Calculated properties

At the r2SCAN+rVV10 level, NiTc3Y2B4 (P-4m2) (without spin polarization) shows an atomic volume of 14 Å^3/atom.
According to DFT (r2SCAN), NbLa3O7 (Cmcm) has an atomic volume of 15 Å^3/atom. Measurements on it find a volume of 15.01 Å³/atom (diffraction).
According to DFT (r2SCAN), Rh4ZrY3 (P4/mmm) has a D_calc of 8.22 g/cm³, an energy above the lowest-energy combination of other phases of 9 meV per atom and a Fermi-level density of states of 0.58 per eV per atom.
According to DFT-PBE, BaHfB2O6 (P21/m) has a net spin moment of 0.0 μB per atom.